* tetragonal Ga₂S₅ in I4/m: GGA-PBEsol elastic tensor component C33 122.4 GPa, elastic tensor component C44 19.44 GPa, Poisson's ratio (Voigt–Reuss–Hill average) 0.152, speed of sound (longitudinal, polycrystalline) 4.378 km s⁻¹, speed of sound (shear waves, polycrystal) 2.804 km s⁻¹, Θ_D (elastic) 336.0 K
* trigonal NbHf₂C₃ in P3̄m1, under uniaxial strain of -0.8% in the [0001] direction: r²SCAN volume per atom 12.0 Å^3/atom
* Ba2SeH2 in P-3m1: optB88-vdW m_e* 0.63 m0
* cubic W₂VMo in F4̄3m: HSE calculated bandgap energy 0.00 eV
* hexagonal InTaTiC in P6̄m2: GGA-PBEsol B_0 167 GPa
* tetragonal AlZnMgCuS₄ in I4̄: r²SCAN+D3(BJ)-ATM m_e* 0.24 m0
* cubic PdFe₄V in F4̄3m: GGA-PBEsol (remark: doubtful; without LO-TO splitting) highest optical phonon frequency at Γ 389 cm^-1
* NiAs-type BaO in P63/mmc: PET-OMat-S (machine-learned potential) average κ_L at room temperature 3.571 W/m-K, κ_lat ⊥ c at room temperature 3.259 W/m-K, c-axis phonon thermal conductivity κ_ph at room temperature 4.195 W/m-K, mean phonon thermal conductivity κ_ph at room temperature, excluding phonon-isotope scattering 3.578 W/m-K [experiment: BaO (Fm-3m): thermal conductivity = 3 W/(m K) (300 K, experimental value quoted from Landolt-Börnstein), thermal conductivity = 2.3 W/(m K) (300 K), thermal conductivity = 3 W/(m K) (ceramic, 298 K)]
* orthorhombic ZnGeO₃ in Amm2, under uniaxial strain of +1% in the [010] direction: HSE calculated direct gap E_g,dir 3.302 eV
* RbLaSSe in R3m: RPA@r²SCAN ΔH_f -2.10 eV atom⁻¹
* GeSe in Cmcm, on the lattice of GeTe: rVV10 lowest zone-centre optic mode frequency (negative when imaginary) 38.70 cm^-1
* orthorhombic Zn₃La₂Ge in Pmm2: PET-MAD-S 1.6 (machine-learned potential) (remark: without LO-TO splitting) highest optical phonon frequency at Γ 186 cm^-1
* monoclinic Y₂SrF₈ in C2/m: r²SCAN shortest Sr–neighbor distance in the first coordination shell 2.531 Å, distance from strontium to the furthest atom in its first coordination sphere 2.849 Å
* tetragonal Au₅Y in P4/mmm: HSE near-Fermi-level density of states (DOS, window half-width ≈ 0.2 eV) 0.282 states/eV per atom
* La2Ag2SiGa in P3m1: LDA near-Fermi-level density of states (DOS, window half-width ≈ 0.2 eV) 0.801 states/eV per atom
* monoclinic Zr₃S₅Se in Cm: rVV10 (remark: without LO-TO splitting) highest optical phonon frequency at Γ 315 cm^-1
* rhombohedral AlNi₂Co in R3̄m: HSE magnetization M 0.69 μB per atom
* tetragonal Ru₂Mo in I4/mmm: GGA-PBEsol near-Fermi-level density of states (DOS, window half-width ≈ 0.2 eV) 1.258 states/eV per atom, average Fermi velocity 4.435 10⁵ m/s, free-carrier plasma energy averaged over all directions 7.929 eV, basal-plane Drude plasma energy ħω_p 8.352 eV, Drude plasma frequency for light polarized along c 7.006 eV, ⟨ρλ⟩ (orientational average) 4.335 10⁻¹⁶ Ω m²
* orthorhombic Au₂NaPSe₄ in I222, at p = 1.5 GPa: HISS (remark: without LO-TO splitting) highest optical phonon frequency at Γ 469 cm^-1
* Cs3NbSe3Te in R3m: MACE-MPA-0 (machine-learned potential) elastic tensor component C44 9.88 GPa, highest Γ-point phonon frequency of the simulation cell 290.7 cm^-1, Poisson's ratio (Voigt–Reuss–Hill average) 0.348, speed of sound (longitudinal, polycrystalline) 2.109 km s⁻¹, speed of sound (shear waves, polycrystal) 1.018 km s⁻¹, Θ_D (elastic) 96.72 K
* monoclinic YLaRbKTe₄ in P2/m, biaxial ε_∥ = -1.6%, (001) plane: PET-OMat-S (machine-learned potential) volume per atom 38.4 Å^3/atom
* monoclinic Y₂MgF₈ in C2/m: GGA-PBEsol static dielectric constant ε_0 9.0
* cubic SnPdZr in F4̄3m, biaxial ε_∥ = +1%, (111) plane: optB88-vdW strain energy per atom 2.739 meV atom⁻¹, average of the two in-plane principal stresses (tension taken as positive) 2.080 GPa
* rhombohedral ScSbNi₂O₆ in R3, biaxial ε_∥ = -1%, (112̄0) plane: HSE (remark: not the ground state) lowest zone-centre optic mode frequency (negative when imaginary) 181.7 cm^-1